First-principles data

crystal & space group & method & result & experiment \\
\hline
Zn$_{2}$MnTa$_{2}$O$_{8}$ & C2/c & r²SCAN+U & volume 11.5 Å³ per atom & volume 11.48 Å³/atom (diffraction) \\
Hf$_{3}$ZnO & Cmcm & r²SCAN & net moment 0.00 μB per atom & - \\
aluminum arsenite & R$\bar{3}$ & G₀W₀@r²SCAN & complexity factor of the holes by G0W0 1.0; hole mass by G0W0, in the lightest direction 0.97 mₑ; assured complexity factor of the holes by G0W0 1.0; assured density-of-states mass of the holes by G0W0 1.23 mₑ & - \\
K2HgSnTe4 & I-42m & HSEsol & computed band gap 1.13 eV & - \\
SrAg4Sb2 & R-3m & PBEsol, harmonic & lowest optical phonon at Γ (negative if imaginary) by PBEsol 43 cm⁻¹; highest phonon at Γ without the LO shift by PBEsol 151 cm⁻¹; lowest phonon among the waves that double the cell (negative if imaginary) by PBEsol -16 cm⁻¹; most imaginary phonon (negative, or 0 if there is none) by PBEsol -16 cm⁻¹; top of the phonon spectrum by PBEsol 166 cm⁻¹ & - \\
Na$_{2}$Ga$_{2}$GeS$_{6}$ & Fdd2 & HSE & computed band gap 3.85 eV & band gap 3.29 eV (orthorhombic) \\
MgBe$_{2}$P$_{2}$ & P$\bar{3}$m1 & HSE06 with spin-orbit coupling where it matters, at 300 K & density-of-states mass of the holes in HSE06 0.70 mₑ & - \\
NaCuZrS$_{3}$ & Pnma & DD-RSH-CAM with spin-orbit coupling & computed excess of the least direct gap over the band gap by DD-RSH-CAM 0.00 eV & - \\